{"compound": "TaNb2CO2", "space_group": "Cm", "method": "TPSS", "volume [Å³ per atom]": 11}
{"compound": "SnGeO4", "system": "sheet, +0.8% uniaxial strain along a shortest lattice vector", "method": "rSCAN", "computed smallest direct gap [eV]": 3.683}
{"compound": "ideal beta-cristobalite GeO2", "method": "DFT (LDA)", "remark": "without LO-TO splitting", "top optical phonon [cm⁻¹]": 1105, "experiment": "GeO2 (rutile-type, P42/mnm): highest zone-centre phonon = 873 cm⁻¹ (300 K, micro-Raman spectroscopy)"}
{"compound": "Mn3AlC", "space_group": "Pm-3m", "method": "DFT (r2SCAN)", "net moment [μB per atom]": 1.8, "experiment": "net moment = 0.72 μB/atom (extrapolated to 0 K, from the saturation magnetisation, on an induction-melted alloy)"}
{"compound": "cinnabar-type HgTe", "system": "under biaxial strain of +2.25% in the (0001) plane, other dimensions fixed", "method": "PBE+D3", "lowest optical phonon at the zone centre (negative if imaginary) [cm⁻¹]": 30.96}
{"compound": "Sr2FePtO6", "space_group": "P4/mmm", "method": "PET-OMat-S (machine-learned potential)", "lowest optical phonon at the zone centre (negative if imaginary) [cm⁻¹]": -262.1}
{"compound": "Ga7AlN8", "space_group": "Cm", "method": "GLLB-SC", "hole mass (harmonic mean over directions) [m_e]": 0.504}
{"compound": "Fe3Se4", "space_group": "C2/m", "system": "no spin", "method": "DFT-PBEsol", "remark": "doubtful", "lattice constant a [Å]": 11.51, "lattice constant b [Å]": 3.491, "lattice constant c [Å]": 5.937, "density [g/cm³]": 7.661, "experiment": "Fe3Se4 (C2/m): b = 3.53 Å (diffraction, on the paper's own axes); Fe3Se4 (monoclinic, pseudo NiAs type, C2/m): density = 6.52 g/cm³ (powder, 293 K, X-ray density from cell, neutron diffraction)"}
{"compound": "BaPd2Sb2", "space_group": "P4/mmm", "system": "in the BaPd2As2 lattice", "method": "LDA (VWN)", "density of states within about 0.2 eV of the Fermi level [states/eV per atom]": 0.270}
{"compound": "HfSiC2", "space_group": "P3m1", "method": "DFT-PBEsol", "hole mass (harmonic mean over directions) [m_e]": 0.896}
{"compound": "RuCo3Si8", "space_group": "R-3m", "system": "+1.2% [1-100] uniaxial strain", "method": "PET-OMat-S (machine-learned potential)", "volume [Å³ per atom]": 13}
{"compound": "Zn3STe2", "space_group": "I4/mmm", "method": "MS2", "density of states within about 0.2 eV of the Fermi level [states/eV per atom]": 0.224}
{"compound": "cubic BSb", "method": "HSE06@PBE", "computed band gap [eV]": 1.2}
{"compound": "Co3PtGeSi3", "space_group": "R3", "system": "+1.5% biaxial strain in the (11-20) plane", "method": "DFT-PBE", "density of states within about 0.2 eV of the Fermi level [states/eV per atom]": 0.466, "energy relative to the unstrained cell [meV/atom]": 4.829, "mean in-plane stress, positive in tension [GPa]": 4.164}
{"compound": "Zn4Te3S", "space_group": "P-43m", "method": "DFT-PBEsol", "lowest optical phonon at the zone centre (negative if imaginary) [cm⁻¹]": 60.51}
{"compound": "RbLaS2", "space_group": "R-3m", "method": "PBE+D3(BJ)", "computed band gap [eV]": 2.4, "experiment": "RbLaS2 (R-3m): optical gap = 3.84 eV (at room temperature, from photoluminescence excitation spectra, on an Eu-doped single crystal)"}
{"compound": "BaFe2Se4", "space_group": "P6_322", "method": "DFT-PBE", "largest spin moment on one atom [μB]": 3.121, "experiment": "BaFe2Se4 (I4/m): ordered moment = 2.09 μB (for Fe, at 2 K, by neutron diffraction, on a powder)"}
{"compound": "TaGe", "space_group": "P63/mmc", "system": "at 4.5 GPa", "method": "DFT-PBE", "volume [Å³ per atom]": 17}
{"compound": "Si2GeO6", "space_group": "C222", "system": "biaxially strained by +1% in the (001) plane", "method": "SevenNet-0+D3(BJ) (machine-learned potential)", "volume [Å³ per atom]": 15}
{"compound": "NaLi2CuHfSe4", "space_group": "P-42m", "method": "DFT-PBE", "volume [Å³ per atom]": 27}
{"compound": "AgMoO3", "space_group": "Pm-3m", "method": "DFT-PBEsol", "volume [Å³ per atom]": 12}
{"compound": "Cs4NiAs2Cl12", "space_group": "R-3m", "method": "DFT-PBEsol", "energy of formation [eV per atom]": -1.3}
{"compound": "double perovskite Ba2CaWO6", "space_group": "Fm-3m", "system": "biaxially strained by -0.8% in the (001) plane", "method": "HSE06@PBE", "computed band gap [eV]": 4.6, "experiment": "unstrained Ba2CaWO6 (I4/m): optical gap = 3.6 eV (at room temperature, from the onset of optical absorption)"}
{"compound": "ZrMoN2", "space_group": "P3m1", "method": "DFT-PBEsol", "density of states within about 0.4 eV of the Fermi level [states/eV per atom]": 0.405}